crystal & space group & case & functional & remark & result & experiment \\
\hline
defect chalcopyrite Ga$_{2}$CdSe$_{4}$ & I$\bar{4}$, tetragonal & - & PBE & - & m$_{e}$* 0.14 m_e & electron mass 0.14 m_e (single crystal, 13 K, analysis of measured exciton spectra) \\
ordered Mg$_{0.4}$Zn$_{0.6}$S & R3m, rhombohedral & biaxially strained by +1.5% in the (0001) plane & PBEsol & - & calculated minimum direct energy gap 2.220 eV & - \\
Al$_{4}$N$_{3}$P & P$\bar{6}$m2, hexagonal & - & PBEsol+D3(BJ) & doubtful: it relaxed to a cell whose proportions differ from the given one's by over 8% & atomic volume 17 Å³ per atom & - \\
rock salt PbSe & Fm$\bar{3}$m, cubic & biaxially strained by -1.6% in the (001) plane & PW91 & doubtful: the gap is so narrow that the bands may be inverted & m$_{e}$* 0.12 m_e & unstrained PbSe (NaCl type, Fm-3m): electron mass 0.3 m_e (300 K, density-of-states) \\